crystal & symmetry & case & theory & remark & result & lab value \\
\hline
VSe & P6₃/mmc, no. 194 & ε = +2.4% along [11̄00], all other strain components zero & PBEsol+DMFT & not the ground state & largest lasting moment of a d shell in the paramagnet 2.961 μB; largest instantaneous moment of a d shell 3.106 μB & - \\
LaPdMnGe2 & I-4m2 & spins parallel & WC & - & net moment 0.73 μB/atom & - \\
Mg₃Au₄Al & I4/mmm, no. 139 & - & DFT-HSE06 & - & theoretical band gap 0.00 eV & - \\
AgIn₅ & I4/mcm, no. 140 & - & DFT-PBEsol & - & lowest optical phonon at the zone centre (negative if imaginary) 33.51 cm⁻¹ & - \\
Ag₂CuAl₂ & I4mm, no. 107 & - & DFT-PBEsol & without LO-TO splitting & top optical phonon 329 cm-1 & - \\
W₃Se₃S₂Te & Cm, no. 8 & - & r2SCAN+D3(BJ) & - & lattice constant a 5.704 Å; lattice constant b 9.883 Å; lattice constant c 6.839 Å; density 8.826 g/cm³; mean distance to the nearest neighbour 2.484 Å; β of the conventional cell 106.9 ° & - \\
Fe₃Sn₂ & R3̄m, no. 166 & pressurized to 6 GPa & SevenNet-l3i5 (machine-learned potential) & - & volume 15.4 Å³/atom & - \\
TiCoPtZn & F4̄3m, no. 216 & - & GAM & not the ground state & elastic constant C12 119.7 GPa; elastic constant C44 113.5 GPa; largest spin moment on one atom 1.298 μB; Poisson's ratio (Hill average) 0.282; longitudinal speed of sound in a polycrystal 4.771 km/s; transverse speed of sound in a polycrystal 2.630 km/s & - \\
IrIn₂BiO₈ & Cmmm, no. 65 & +1.6% biaxial (001) strain at constant perpendicular cell length & DFT-r2SCAN & - & net moment 0.17 μB/atom & - \\
RuCu₃Al₄ & Cmmm, no. 65 & - & DFT-r2SCAN & - & density of states within about 0.2 eV of the Fermi level 0.320 states/eV per atom & - \\
CaGa₄O₇ & C2/c, no. 15 & ε_[100] = +0.8%, uniaxial & DFT-PBEsol & - & volume 13.6 Å³/atom & unstrained CaGa4O7 (C2/c): volume 13.36 Å³/atom (diffraction) \\
Np & P4/nmm, no. 129 & under biaxial strain of +1% in the (001) plane & revTPSS & - & density of states within about 0.2 eV of the Fermi level 2.203 states/eV per atom; mean Fermi velocity 2.040 10⁵ m/s & - \\
Ga₂Al₂PSb₃ & P1, no. 1 & P1 ordered phase, 42% dissimilar pairs & TASK & - & mean electron mass 0.18 m_e & - \\
GeSnC & Imma, no. 74 & - & DFT-PBEsol & - & volume 19.4 Å³/atom & - \\
BaSnCuSe3 & P21/m & +1% biaxial strain in the (010) plane & MACE-MPA-0 (machine-learned potential) & - & volume 28.8 Å³/atom & - \\
FePt₄Pd & P4/mmm, no. 123 & up-up-down magnetic order & DFT-r2SCAN & doubtful & energy relative to the parallel start 124.3 meV per Fe atom & - \\
HfMoSi & P6̄2m, no. 189 & - & r2SCAN+SOC & - & density of states within about 0.2 eV of the Fermi level 0.948 states/eV per atom & - \\
Mg₂Cd₈S₆TeSe₃ & Pm, no. 6 & pressurized to 2 GPa & SevenNet-l3i5+D3(BJ) (machine-learned potential) & - & volume 25.7 Å³/atom & - \\
In₄Al₃N₂As₅ & R3m, no. 160 & - & DFT (LDA) & doubtful: it includes the strain energy of another functional's geometry & energy of formation -0.25 eV/atom & - \\
FeTi₂S₄ & F4̄3m, no. 216 & under biaxial strain of +3% in the (111) plane & DFT-PBEsol & - & net moment 0.00 μB/atom & - \\
Cd₂Pb₂SbPAs₂ & P1, no. 1 & - & PET-OMAD-S (machine-learned potential) & - & bulk modulus 42 GPa & - \\
BSb & P42/mnm & - & SOGGA & - & volume 18.7 Å³/atom & - \\
Cd₃HfRh₈ & P3m1, no. 156 & - & DFT-r2SCAN & - & energy of formation -0.24 eV/atom & - \\
MoCo4Cu & I422 & - & DFT-PBEsol & - & energy of formation 0.52 eV/atom & - \\
Hg₂Ge₂SeS & Pmm2, no. 25 & - & WC & - & theoretical band gap 0.00 eV & - \\
CsKTeSe & P3m1, no. 156 & ε_[112̄0] = +1.2%, uniaxial & DFT-r2SCAN & - & hole mass (harmonic mean over directions) 1.815 m_e; energy relative to the unstrained cell 0.284 meV/atom; uniaxial stress, positive in tension 0.183 GPa & - \\
Pb₂SnTiO₆ & Fm3̄m, no. 225 & - & DFT-PBEsol & - & mean electron mass 0.28 m_e & - \\
TaCoIrAl₅ & P2, no. 3 & Pmm2 ordering & DFT-HSE06 & - & density of states within about 0.4 eV of the Fermi level 0.354 states/eV per atom & - \\
VRhCoIr & Pmmm, no. 47 & - & DFT-r2SCAN & - & lattice constant a 3.607 Å; lattice constant b 3.742 Å; lattice constant c 3.766 Å; density 13.23 g/cm³; mean distance to the nearest neighbour 2.598 Å; shortest distance from Co to its first shell of neighbours 2.598 Å & - \\
PdO2F & C2221 & -3% biaxial strain in the (010) plane & DFT-r2SCAN & - & volume 11.0 Å³/atom & - \\
BeAs₂ & C2/c, no. 15 & under biaxial strain of -0.8% in the (001) plane & MACE-MPA-0 (machine-learned potential) & - & energy relative to the unstrained cell 0.912 meV/atom; mean in-plane stress, positive in tension -0.936 GPa & - \\
Hg2Cd5S7 & I-4m2 & - & DFT-r2SCAN & - & lowest optical phonon at the zone centre (negative if imaginary) 20.51 cm⁻¹ & - \\